How well do first-principles methods describe C3H9IN6O (P-1)?

Volume. Calculations give 10.43 Å³/atom with r2SCAN+rVV10. Experiment gives 11.02 Å³/atom (293 K, diffraction).